Simulation summary

Q: What does GGA-PBE give for Cr (Fm-3m)?
A: The DOS within ~0.2 eV of E$_F$ is 1.838 states/eV per atom and the Fermi-surface average of v$_F$ is 3.196 10⁵ m/s.

Task: estimate the GGA-PBE result for Co1 Rh1 (No. 187) (at the lattice parameters of CoFe).
Answer: DOS within ~0.2 eV of E$_F$ 1.435 states/eV per atom, Fermi-surface average of v$_F$ 3.115 10⁵ m/s and spin polarization around the Fermi energy 26.42 %

Q: What does GGA-PBEsol give for Ge1 Sb2 Te4 (No. 166) (biaxially strained by +1.5% in the (10$\bar{1}$0) plane, cell otherwise fixed) (remark: doubtful)?
A: The DOS within ~0.2 eV of E$_F$ is 0.307 states/eV per atom.

Task: estimate the GGA-PBEsol result for C1 Hf4 In2 N1 (No. 164).
Answer: DOS within ~0.2 eV of E$_F$ 0.349 states/eV per atom

Q: What does rev-vdW-DF2 give for CoNiI4 (C2/m) (+3% biaxial strain in the (100) plane, other dimensions held)?
A: The DOS within ~0.2 eV of E$_F$ is 0.767 states/eV per atom, the spin polarization around the Fermi energy is 47.45 %, the maximum site-projected spin moment is 1.140 Bohr magnetons, the strain energy is 13.73 meV/atom and the average in-plane stress (tensile positive) is 2.572 GPa.

Task: estimate the DFT-LDA result for Hf1 N3 V1 Zr1 (No. 156) (remark: doubtful).
Answer: DOS within ~0.2 eV of E$_F$ 0.500 states/eV per atom

Task: estimate the r²SCAN+D3(BJ) result for Re1 S2 Ta1 Te2 (No. 187).
Answer: DOS within ~0.2 eV of E$_F$ 0.732 states/eV per atom

Task: estimate the DFT-LDA result for ordered ReSSe$_{0.5}$Te$_{0.5}$ (No. 156).
Answer: DOS within ~0.2 eV of E$_F$ 0.846 states/eV per atom and maximum site-projected spin moment 0.000 Bohr magnetons

Task: estimate the r²SCAN+D4 result for In2 O3 (No. 115) (remark: doubtful).
Answer: DOS within ~0.2 eV of E$_F$ 0.085 states/eV per atom

Task: estimate the RPBE result for ordered CoNiGe$_{0.5}$Si$_{1.5}$ (No. 6).
Answer: DOS within ~0.2 eV of E$_F$ 0.419 states/eV per atom

Q: What does GGA-PBE give for Co2PtNiSi4 (Pm) (-0.5% biaxial strain in the (001) plane)?
A: The DOS within ~0.2 eV of E$_F$ is 0.308 states/eV per atom, the strain energy is 0.607 meV/atom and the average in-plane stress (tensile positive) is -1.618 GPa.

Q: What does GGA-PBE give for Hf3Ti2N5 (R-3m) (-1.6% biaxial strain in the (0001) plane)?
A: The DOS within ~0.2 eV of E$_F$ is 0.394 states/eV per atom, the strain energy is 8.655 meV/atom and the average in-plane stress (tensile positive) is -7.959 GPa.

Q: What does WC give for a sheet of Ag1 Ga1 Se1 Te1?
A: The DOS within ~0.2 eV of E$_F$ is 0.927 states/eV per atom.

Q: What does GGA-PBEsol give for hexagonal MoP ([0001] axis strained by +1.6%, remaining dimensions unchanged)?
A: The DOS within ~0.2 eV of E$_F$ is 0.383 states/eV per atom, the Fermi-surface average of v$_F$ is 6.321 10⁵ m/s, the strain energy is 5.529 meV/atom and the uniaxial stress σ (positive in tension) is 7.969 GPa.

Task: estimate the GGA-PBE result for B2 NiSi (No. 221).
Answer: DOS within ~0.2 eV of E$_F$ 0.325 states/eV per atom and Fermi-surface average of v$_F$ 6.822 10⁵ m/s

Q: What does GGA-PBEsol give for Fe1 S1 (No. 216)?
A: The DOS within ~0.2 eV of E$_F$ is 0.830 states/eV per atom, the Fermi-surface average of v$_F$ is 4.018 10⁵ m/s, the spin polarization around the Fermi energy is 18.88 % and the maximum site-projected spin moment is 0.445 Bohr magnetons.
As measured, Fe1 S1 (P-62c) has an ordered moment of 3.21 μB (for Fe).

Task: estimate the DFT-LDA result for Si (No. 221) (under biaxial strain of -2% in the (111) plane).
Answer: DOS within ~0.2 eV of E$_F$ 0.405 states/eV per atom, Fermi-surface average of v$_F$ 13.34 10⁵ m/s, strain energy 3.033 meV/atom and average in-plane stress (tensile positive) 0.163 GPa

Task: estimate the r²SCAN result for Au2 In1 Sb1 (No. 11).
Answer: DOS within ~0.2 eV of E$_F$ 0.413 states/eV per atom

Q: What does GGA-PBEsol give for Fe2 Ni1 Si1 (No. 216) (at 10 gigapascals)?
A: The DOS within ~0.2 eV of E$_F$ is 1.020 states/eV per atom, the Fermi-surface average of v$_F$ is 2.704 10⁵ m/s, the spin polarization around the Fermi energy is -50.15 % and the maximum site-projected spin moment is 2.384 Bohr magnetons.

Task: estimate the GGA-PBEsol result for Ge1 Ni1 Si1 (No. 194).
Answer: DOS within ~0.2 eV of E$_F$ 0.502 states/eV per atom

Q: What does GGA-PBE give for LiMg2 (P63/mmc) (+2% uniaxial strain along [0001]) (remark: doubtful)?
A: The DOS within ~0.2 eV of E$_F$ is 0.387 states/eV per atom.

Q: What does PW91 give for MnFe2 (Fmmm) (+3% shear strain between [001] and [100])?
A: The DOS within ~0.2 eV of E$_F$ is 1.089 states/eV per atom, the Fermi-surface average of v$_F$ is 2.992 10⁵ m/s, the spin polarization around the Fermi energy is 51.58 %, the maximum site-projected spin moment is 2.285 Bohr magnetons, the strain energy is 4.204 meV/atom and the σ$_{shear}$ is 3.779 GPa.

Q: What does WC give for Ni2InSb (Pmn21) (-1.5% uniaxial strain along [010])?
A: The DOS within ~0.2 eV of E$_F$ is 0.372 states/eV per atom.

Task: estimate the AM05 result for D03 Fe$_3$Ga (No. 225).
Answer: DOS within ~0.2 eV of E$_F$ 0.798 states/eV per atom, Fermi-surface average of v$_F$ 2.598 10⁵ m/s, spin polarization around the Fermi energy -44.01 % and maximum site-projected spin moment 2.379 Bohr magnetons
Experiment gives it an ordered moment of 2.5 μB (for Fe).